[DFT (PBEsol)] WTi₄C₅ (R3̄m, No. 166), under biaxial strain of -0.75% in the (0001) plane: cell length a = 3.016 Å, cell length c = 37.56 Å, crystallographic density D_x = 7.332 g/cm³, average nearest-neighbour interatomic distance = 2.139 Å, shortest W–neighbor distance in the first coordination shell = 2.152 Å, first-shell W bond distance (max.) = 2.152 Å
[DFT (PBEsol)] CoSe (P6₃/mmc, No. 194): cell length a = 3.551 Å, cell length c = 5.103 Å, crystallographic density D_x = 8.218 g/cm³, average nearest-neighbour interatomic distance = 2.415 Å, shortest Se–neighbor distance in the first coordination shell = 2.415 Å, first-shell Se bond distance (max.) = 2.415 Å [observed: a = 3.59, c = 5.27 Å (NiAs type), density = 7.65 g/cm³ (288 to 298 K)]
[DFT (PBE)] Ir5NiIn2C2 (P4/mbm): cell length a = 9.807 Å, cell length c = 2.819 Å
[DFT (PBEsol)] InGaSe₂, 2D sheet, uniaxial ε = +3.2% along the shortest lattice translation: cell length a = 3.985 Å, lattice parameter b = 19.95 Å, average nearest-neighbour interatomic distance = 2.521 Å, distance between the outermost atomic planes = 5.246 Å, shortest Ga–neighbor distance in the first coordination shell = 2.451 Å, first-shell Ga bond distance (max.) = 2.605 Å
[DFT (PBEsol)] LaYV₂O₈ (I4̄m2, No. 119): cell length a = 7.272 Å, cell length c = 6.370 Å, crystallographic density D_x = 4.513 g/cm³, average nearest-neighbour interatomic distance = 1.823 Å, shortest O–neighbor distance in the first coordination shell = 1.710 Å, first-shell O bond distance (max.) = 1.716 Å
[DFT (PBE)] Cd₃In (I4/mmm, No. 139), pressurized to 8 GPa: cell length a = 4.363 Å, cell length c = 8.694 Å, crystallographic density D_x = 9.071 g/cm³, average nearest-neighbour interatomic distance = 3.079 Å, average In-site bond length (12 nearest neighbors) = 3.081 Å
[DFT (PBEsol)] InScZnO4 (R3m), +1.6% biaxial strain in the (11-20) plane: cell length a = 3.429 Å, cell length c = 26.85 Å, crystallographic density D_x = 5.355 g/cm³, average nearest-neighbour interatomic distance = 2.039 Å, shortest O–neighbor distance in the first coordination shell = 1.962 Å, first-shell O bond distance (max.) = 2.270 Å
[DFT (PBE)] GaIn3N4 (Pm), -1% biaxial strain in the (001) plane: cell length a = 5.601 Å, lattice parameter b = 3.449 Å, cell length c = 6.114 Å, crystallographic density D_x = 6.611 g/cm³, average nearest-neighbour interatomic distance = 2.067 Å, shortest N–neighbor distance in the first coordination shell = 1.960 Å
[DFT (PBE)] Gd₂EuO₃ (Imm2, No. 44), [100] axis strained uniaxially by +1.5%: cell length a = 3.888 Å, lattice parameter b = 11.47 Å, cell length c = 5.378 Å, crystallographic density D_x = 7.126 g/cm³, average nearest-neighbour interatomic distance = 2.309 Å, shortest Gd–neighbor distance in the first coordination shell = 2.275 Å
[DFT (PBE)] Nb2CSi (R-3m): cell length a = 3.179 Å, cell length c = 19.55 Å, crystallographic density D_x = 6.576 g/cm³, average nearest-neighbour interatomic distance = 2.331 Å
[DFT (PBEsol)] PdNi₃In₂ (P6̄m2, No. 187): cell length a = 5.044 Å, cell length c = 4.305 Å, crystallographic density D_x = 8.965 g/cm³, average nearest-neighbour interatomic distance = 2.531 Å, shortest In–neighbor distance in the first coordination shell = 2.522 Å, first-shell In bond distance (max.) = 2.912 Å
[DFT (PBEsol)] MnP-type NiSi (Pnma, No. 62), under biaxial strain of +1.6% in the (001) plane: cell length a = 5.171 Å, lattice parameter b = 3.433 Å, cell length c = 5.423 Å, crystallographic density D_x = 5.988 g/cm³, average nearest-neighbour interatomic distance = 2.279 Å, shortest Si–neighbor distance in the first coordination shell = 2.279 Å [observed: NiSi (Pnma): a = 5.15, b = 3.35, c = 5.6 Å (powder, X-ray diffraction, on the paper's own axes); unstrained NiSi (Pnma): density = 5.927 g/cm³ (X-ray)]
[DFT (PBEsol)] half-Heusler MnPtSn, under biaxial strain of -2% in the (111) plane: cell length a = 6.088 Å, crystallographic density D_x = 10.87 g/cm³, average nearest-neighbour interatomic distance = 2.625 Å, shortest Mn–neighbor distance in the first coordination shell = 2.621 Å, first-shell Mn bond distance (max.) = 2.681 Å, strain component in the direction normal to (111) = 2.440 % [observed: unstrained MnPtSn (F-43m): a = 6.264 Å (polycrystal)]
[r2SCAN meta-GGA] MoSiC₂ (P3m1, No. 156): cell length a = 3.112 Å, cell length c = 5.543 Å, crystallographic density D_x = 5.290 g/cm³, average nearest-neighbour interatomic distance = 1.930 Å, shortest Si–neighbor distance in the first coordination shell = 1.883 Å, first-shell Si bond distance (max.) = 1.933 Å
[DFT (PBE)] TiSi₂TaC₄ (P3m1, No. 156), [0001] axis strained uniaxially by +1.5%: cell length a = 3.219 Å, cell length c = 10.97 Å, crystallographic density D_x = 5.616 g/cm³, average nearest-neighbour interatomic distance = 1.962 Å, shortest Ti–neighbor distance in the first coordination shell = 2.018 Å, first-shell Ti bond distance (max.) = 2.129 Å
[DFT (PBEsol)] Ge₃Si₃N₈ (Pm, No. 6), under biaxial strain of +1% in the (010) plane: cell length a = 7.896 Å, lattice parameter b = 2.982 Å, cell length c = 7.907 Å, crystallographic density D_x = 4.249 g/cm³, average nearest-neighbour interatomic distance = 1.771 Å, shortest N–neighbor distance in the first coordination shell = 1.743 Å
[DFT (PBEsol)] GeSi3O8 (P3): cell length a = 5.083 Å, cell length c = 8.753 Å, crystallographic density D_x = 2.416 g/cm³, average nearest-neighbour interatomic distance = 1.626 Å
[DFT (PBEsol)] Cd₄HgS₅ (P3m1, No. 156), P3m1 ordering, 20% unlike pairs: cell length a = 4.138 Å, cell length c = 33.66 Å, crystallographic density D_x = 5.393 g/cm³, average nearest-neighbour interatomic distance = 2.529 Å [observed: Cd4HgS5 (phase not stated): density = 5.492 g/cm³ (orthorhombic, calculated from X-ray cell)]
[DFT (PBE)] In₂AlAsSb₂ (Pm, No. 6), under biaxial strain of +1% in the (010) plane: cell length a = 7.858 Å, lattice parameter b = 4.450 Å, cell length c = 11.12 Å, crystallographic density D_x = 4.913 g/cm³, average nearest-neighbour interatomic distance = 2.683 Å, shortest Al–neighbor distance in the first coordination shell = 2.602 Å
[DFT (PBE)] CoNi₃Si₈ (Pmmm, No. 47), under biaxial strain of +2% in the (001) plane: cell length a = 3.906 Å, lattice parameter b = 5.508 Å, cell length c = 7.547 Å, crystallographic density D_x = 4.700 g/cm³, average nearest-neighbour interatomic distance = 2.340 Å, shortest Co–neighbor distance in the first coordination shell = 2.321 Å
[DFT (PBE)] GaAl3As4 (P2/m), -1% biaxial strain in the (100) plane: cell length a = 6.132 Å, lattice parameter b = 3.763 Å, cell length c = 6.510 Å, crystallographic density D_x = 4.978 g/cm³, average nearest-neighbour interatomic distance = 2.637 Å, shortest As–neighbor distance in the first coordination shell = 2.614 Å
[DFT-LDA] Sn2AsI (R-3m), at 1.5 GPa: cell length a = 4.190 Å, cell length c = 21.98 Å, crystallographic density D_x = 6.550 g/cm³, average nearest-neighbour interatomic distance = 2.940 Å, shortest Sn–neighbor distance in the first coordination shell = 2.832 Å, first-shell Sn bond distance (max.) = 2.832 Å
[DFT (PBEsol)] YScTa₂O₈ (P2, No. 3): cell length a = 4.956 Å, lattice parameter b = 5.646 Å, cell length c = 5.174 Å, crystallographic density D_x = 7.167 g/cm³, average nearest-neighbour interatomic distance = 1.965 Å, cell angle beta (conventional cell) = 93.41 °
[DFT (PBE)] Sr₂ScS₃F (I4mm, No. 107): cell length a = 5.004 Å, cell length c = 13.78 Å, crystallographic density D_x = 3.228 g/cm³, average nearest-neighbour interatomic distance = 2.452 Å, shortest F–neighbor distance in the first coordination shell = 2.212 Å, first-shell F bond distance (max.) = 2.432 Å